Within HISS, AgGaGeO4 (I-4, No. 82) is found to have a theoretical smallest direct gap of 4.256 eV.

Within HSE06 hybrid DFT, NaIrTe2 (R3m) is found to have a theoretical smallest direct gap of 1.462 eV.

KAlSi (P-6m2) (on the lattice of KGaSi) was studied in DFT-LDA, where its theoretical smallest direct gap equals 0.663 eV.

B2Se3 (Cmc21, No. 36) was studied in r2SCANh, where its theoretical smallest direct gap equals 2.715 eV.

Within TASK, CsScGeBr6 (P312, No. 149) (pressurized to 4 GPa) is found to have a theoretical smallest direct gap of 2.944 eV.

ordered CuGaSe0.5Te1.5 (C2, No. 5) was studied in vdW-DF-cx, where its theoretical smallest direct gap equals 0.221 eV.

Within B3LYP, the mercury magnesium zinc sulfide Hg2MgZn3S6 (Cm, No. 8) is found to have a theoretical smallest direct gap of 2.156 eV.

Within HSEsol, the beryllium zinc telluride BeZn2Te3 (P3m1, No. 156) (pressurized to 0.5 GPa) is found to have a theoretical smallest direct gap of 2.786 eV.

Within DD-RSH-CAM+SOC, PbCd4Se5 (Imm2) (+5.4% shear strain between [100] and [010]) is found to have a theoretical smallest direct gap of 2.393 eV.

As measured, unstrained ZnGa2Te4 (defect chalcopyrite, I-4) has a band gap of 1.35 eV (298 K, structure uncertain). the zinc gallium telluride ZnGa2Te4 (P-42m, No. 111) (lattice parameters set to ZnAl2Te4 values) was studied in HSE06 hybrid DFT, where its theoretical smallest direct gap equals 1.415 eV.

Within MN15-L, the potassium oxide K2O (Pnma, No. 62) is found to have a theoretical smallest direct gap of 2.560 eV.

the calcium magnesium tantalum nitride CaMg3Ta2N6 (P1, No. 1) was studied in HLE17, where its theoretical smallest direct gap equals 3.288 eV.

Within r2SCAN+D3(BJ)-ATM, the beryllium zinc telluride BeZn3Te4 (P-4m2, No. 115) is found to have a theoretical smallest direct gap of 2.200 eV.

B2CSe (I-42d, No. 122) (lattice parameters set to B2CS values) was studied in M05, where its theoretical smallest direct gap equals 2.145 eV.

Within HSE06+D3(BJ), ordered Sn0.5Ge0.5Se2 (C2/m, No. 12) (-0.75% biaxial strain parallel to (100)) is found to have a theoretical smallest direct gap of 1.028 eV.

In the lab, In0.25Ga0.75As (alloy, F-43m) shows a band gap of 1.18 eV (film, strained on GaAs, optical measurement). InGa3As4 (Pmm2) was studied in DFT (PBEsol) (remark: doubtful: the gap is so narrow that the bands may be crossed or inverted), where its theoretical smallest direct gap equals 0.080 eV.

Within HSE06 hybrid DFT, ordered Mg0.2Zn0.8Se0.2Te0.8 (Imm2, No. 44) (+1.2% strain applied along the [001] axis) is found to have a theoretical smallest direct gap of 2.214 eV.

ordered BaSe0.2S0.6Te0.2 (Cm, No. 8) was studied in LMBJ, where its theoretical smallest direct gap equals 2.828 eV.

Within r2SCAN+D3(BJ)-ATM, MgZn5S3Se3 (P3m1, No. 156) (+2.4% (0001) biaxial strain, out-of-plane dimension fixed) is found to have a theoretical smallest direct gap of 2.097 eV.

Cs2GeF2Cl4 (I4/mmm) (at 1 GPa) was studied in HISS, where its theoretical smallest direct gap equals 5.081 eV.

Experimentally, In0.5Al0.5N (alloy, wurtzite, P63mc) has an optical gap of 2.56 eV (film, sputtered on sapphire, degenerate n-type 10^20-10^21 cm-3, Burstein-Moss shifted). ordered In0.5Al0.5N (P3m1, No. 156) was studied in PBEsol+D3, where its theoretical smallest direct gap equals 0.958 eV.

Within TM, SrBi2ZrO6 (R3) is found to have a theoretical smallest direct gap of 3.076 eV.

the barium strontium mercury phosphide BaSrHgP2 (Cmc21, No. 36) was studied in PBE0, where its theoretical smallest direct gap equals 1.643 eV, its Hill-averaged shear modulus GH equals 27.95 GPa, its modulus of elasticity (Hill average) equals 69.57 GPa, its polycrystalline Poisson's ratio ν (Hill average) equals 0.245, its aggregate compressional wave velocity VP equals 3.807 km s⁻¹ and its polycrystalline shear wave velocity equals 2.213 km s⁻¹.

Within DSH, BSe (P-3m1) is found to have a theoretical smallest direct gap of 4.365 eV.

Within HISS+SOC, ordered In0.25Ga0.625Al0.125As (P3m1, No. 156) is found to have a theoretical smallest direct gap of 0.893 eV.

InAl3AsSb3 (Cm) was studied in M06, where its theoretical smallest direct gap equals 1.445 eV.

the yttrium bismuth oxide YBiO4 (C2/c, No. 15) was studied in M08-SO, where its theoretical smallest direct gap equals 5.193 eV.

As measured, AlN (F-43m) has a smallest direct gap of 5.93 eV (film, spectroscopic ellipsometry). rock-salt AlN was studied in PBE0, where its theoretical smallest direct gap equals 8.027 eV.

Within HISS, ordered Zn0.25Mg0.75Se0.25Te0.75 (Pmm2, No. 25) is found to have a theoretical smallest direct gap of 2.840 eV.

Experiment gives unstrained ZnS (zincblende, F-43m) a band gap of 3.68 eV (300 K). ZnS (P3m1) (-0.5% biaxial strain in the (10-10) plane) was studied in DFT (PBEsol), where its theoretical smallest direct gap equals 2.133 eV.

Within DD-r2SCANH, CaMg5P4 (P-3m1) (+0.8% biaxial strain in the (0001) plane) is found to have a theoretical smallest direct gap of 3.155 eV.

the cesium potassium beryllium antimonide Cs2K2BeSb2 (R-3m, No. 166) was studied in HSE06 hybrid DFT, where its theoretical smallest direct gap equals 1.511 eV.